| Formula | Symmetry | System | experiment | Functional | Remark | Result |
|---|---|---|---|---|---|---|
| CuBa2O2F2 | I4/mmm, no. 139 | under an applied pressure of 4 GPa | - | DFT (r2SCAN) | - | density of states within about 0.2 eV of the Fermi energy 0.103 states/eV per atom |
| Sn3BaS4 | Cmmm, no. 65 | lattice fixed to that of BaPb3S4 | - | TPSS | - | calculated lowest direct bandgap 0.267 eV |
| Pb2KCsAs2 | P3m1, no. 156 | - | - | rSCAN | - | hole eff. mass (directional harmonic avg.) 0.411 m_0 |
| A15 PtCr3 | Pm-3n, no. 223 | biaxially strained by +1.5% in the (111) plane | unstrained PtCr3 (Pm-3n): volume = 13.03 Å³/atom (diffraction) | PET-OMat-S (machine-learned potential) | - | V/N 13.5 Å³ per atom |
| β-molybdenum digermanide | I4/mmm, no. 139 | biaxially strained by -2.4% in the (100) plane | unstrained MoGe2 (Pnma): volume = 15.65 Å³/atom (diffraction) | PET-OMat-S (machine-learned potential) | - | V/N 14.9 Å³ per atom |
| Ag2SiS3 | P21/c, no. 14 | +3% strain applied along the [010] axis | - | GW (G0W0 from r²SCAN) | - | calculated energy gap 2.48 eV |
| AlCu3Ni | I4mm, no. 107 | under an applied pressure of 2.5 GPa | - | hybrid DFT (HSE06) | - | calculated energy gap 0.00 eV |
| C22H8NiO6S12 | P21/c, no. 14 | - | - | rVV10 | doubtful: the result may have an error that comes from the set-up or the analysis | electron effective mass 2.08 m_0 |
| C14H16N2O6 | P-1 | at 2 GPa | C14H16N2O6 (P-1) at ambient pressure: volume = 9.51 Å³/atom (298 K, diffraction) | rVV10 | - | V/N 7.8 Å³ per atom |
| Co5Y2P2 | P4/mmm, no. 123 | - | - | PET-OMat-S (machine-learned potential) | - | V/N 14.2 Å³ per atom |
| manganese aluminum (MnAl) | Pm-3m, no. 221 | +1.5% strain applied along the [111] axis | - | DFT (r2SCAN) | - | calculated energy gap 0.00 eV |
| MoZr2Cd | P4/mmm, no. 123 | - | - | DFT (LDA) | - | density of states within about 0.2 eV of the Fermi energy 0.812 states/eV per atom |